DFT results

DFT (PBE) run on ordered AlAs0.5Sb0.5 (11-20) (R3m, No. 160), film thickness 12.7 Å finished: ionization energy = 4.96 eV
DFT (PBE) run on Ge2HfSi2Ti (100) (C2, No. 5), film thickness 4.4 Å finished: E_vac − E_F = 4.24 eV
PET-MAD-S 1.6 (machine-learned potential) run on Sn2SeS3 (R-3m) finished: V/N = 24.4 Å3/atom
PET-OMAD-S (machine-learned potential) run on Pd2Pt3 (100) (C2/m, No. 12), film thickness 8.0 Å finished: specific surface energy = 1.74 J/m^2
r2SCAN meta-GGA run on MgO8Sn6Zn (P1, No. 1) finished: V/N = 17.7 Å3/atom
DFT (PBE) run on molybdenum mononitride (Amm2, No. 38), W_Mo defect, 1-in-16 doping, with -3% equibiaxial strain parallel to (10-10) finished: electronic DOS in a window of about ±0.4 eV centered on the Fermi energy = 0.514 states/eV per atom
rev-vdW-DF2 run on GeMoSi (110) (I4mm, No. 107), film thickness 9.2 Å finished: electronic DOS in a window of about ±0.2 eV centered on the Fermi energy = 0.536 states/eV per atom
PBE+D3 run on Ag3BiIn2O6 (C2/m, No. 12) finished: V/N = 16.4 Å3/atom
DFT (PBEsol) run on bismuth oxytelluride (I4/mmm, No. 139) finished: lattice parameter a = 3.968 Å, unit-cell edge length c = 12.62 Å, mass density = 9.653 g/cc, mean distance to the closest neighbouring atom = 2.548 Å, minimum atomic pair distance r_min = 2.335 Å; vs experimental value: a = 3.98, c = 12.7 Å (tetragonal layered)
HSE06@PBE run on ClMg2P (11-20) (P3m1, No. 156), film thickness 5.9 Å finished: ionization energy = 5.42 eV
DFT-LDA run on cubic sodium bismuthide, neutral V_Bi defect, 32-site supercell, μ_Bi at the Bi-rich limit (remark: doubtful: it includes the strain energy of another functional's geometry) finished: energy of formation = 2.40 eV
DFT (PBE) run on AuBr2CsI (Fmmm, No. 69) (remark: doubtful) finished: nearest-neighbor distance averaged over Br atoms = 2.494 Å, nearest-neighbor distance averaged over I atoms = 2.787 Å
DFT (PBE) run on NiPtAs4 (P21/c), Sn substituting for As (next to 1 As, 2 Ni and 1 Pt), 1 in 16 (remark: doubtful: it includes the strain energy of another functional's geometry) finished: substitutional energy = 0.60 eV
DFT (PBEsol) run on SnS (Pnma) finished: V/N = 23.4 Å3/atom; vs experimental value: volume 24.19 Å³/atom (diffraction)
DFT (PBEsol) run on wurtzite aluminum phosphide (P6_3mc, No. 186), neutral O_i defect, 48-site supercell, μ_P at the P-rich limit finished: energy of formation = -1.83 eV
DFT (PBE) run on CeCu2GeSi (I4mm, No. 107) finished: lattice parameter a = 4.124 Å, unit-cell edge length c = 10.02 Å, mass density = 7.168 g/cc, mean distance to the closest neighbouring atom = 2.552 Å, minimum atomic pair distance r_min = 2.392 Å
DFT (PBEsol) run on PtSi2Ti (100) (Pmn2_1, No. 31), film thickness 4.0 Å finished: electronic DOS in a window of about ±0.2 eV centered on the Fermi energy = 0.600 states/eV per atom
MACE-MPA-0 (machine-learned potential) run on N2OTi2 (Cmc2_1, No. 36) finished: G_H = 25.72 GPa, VRH Young's modulus = 68.74 GPa, ν_H = 0.336, v_L (polycrystal) = 6.154 km/s, aggregate shear-wave velocity V_S = 3.056 km/s, Debye temperature from elastic constants = 398.3 K
DFT (PBEsol) run on hexagonal tungsten mononitride (11-20) (P-6m2, No. 187), film thickness 5.7 Å finished: computed energy band gap = 0.00 eV
DFT (PBEsol) run on Co3Cu3Al2 (R-3m), (10-10) surface, 5.8 Å film finished: magnetic moment = 0.42 μ_B/atom
DFT (PBEsol) run on Al2O5P (P-1, No. 2) finished: formation energy per atom = -2.59 eV atom⁻¹
DFT (PBEsol) run on rock-salt tin monoselenide (110), film thickness 10.6 Å finished: mean distance to the closest neighbouring atom = 2.858 Å, distance between the top and bottom atomic planes of the slab = 8.149 Å, minimum atomic pair distance r_min = 2.826 Å
DFT-LDA run on Fe3Co2Ni (P4/mmm), neutral Fe-on-Co antisite, 24-atom cell finished: electronic DOS in a window of about ±0.4 eV centered on the Fermi energy = 1.194 states/eV per atom, degree of spin polarisation around E_F = -50.54 %, M_tot per cell = 47.24 μ_B, largest local magnetic moment (spin contribution) = 2.536 μ_B
HSE06 hybrid DFT run on Cd2HgSeTe2 (11-20) (P3m1, No. 156), film thickness 6.8 Å finished: computed energy band gap = 1.82 eV
SevenNet-0 (machine-learned potential) run on Ga3InP2Sb2 (Cm, No. 8) finished: G_H = 18.39 GPa, VRH Young's modulus = 48.97 GPa, maximum zone-centre phonon frequency ω_max of the modelled cell = 322.8 cm^-1, ν_H = 0.331, Vickers hardness (empirical model) = 2.777 GPa, v_L (polycrystal) = 3.838 km/s
DFT (PBEsol) run on CNNb2 (11-20) (P-3m1, No. 164), film thickness 10.5 Å finished: mean distance to the closest neighbouring atom = 2.130 Å, distance between the top and bottom atomic planes of the slab = 8.988 Å, minimum atomic pair distance r_min = 2.013 Å
DFT (PBE) run on W2Ag (P-3m1), (11-20) surface, 11.6 Å film finished: mean distance to the closest neighbouring atom = 2.664 Å, distance between the top and bottom atomic planes of the slab = 9.758 Å, minimum atomic pair distance r_min = 2.661 Å
MACE-MPA-0 (machine-learned potential) run on HfN4Nb2Ta (P3m1, No. 156), neutral Ta_Hf defect, 32 atoms per supercell, pure elements as reference finished: energy of formation = 1.53 eV
MACE-MPA-0 (machine-learned potential) run on As3Ga3In2Sb2 (Cm, No. 8), neutral V_As defect (site 3 of 3), 30 atoms per supercell, pure elements as reference finished: energy of formation = 1.38 eV
DFT (PBE) run on L21 Cu2InLa, neutral In_La defect, supercell size: 32 atoms finished: electronic DOS in a window of about ±0.4 eV centered on the Fermi energy = 0.427 states/eV per atom
r2SCAN meta-GGA run on NNbTa (P31m, No. 157) finished: electronic DOS in a window of about ±0.4 eV centered on the Fermi energy = 0.378 states/eV per atom
DFT (PBEsol) run on ordered Sc0.6Al0.4N (C2/m, No. 12) finished: V/N = 10.1 Å3/atom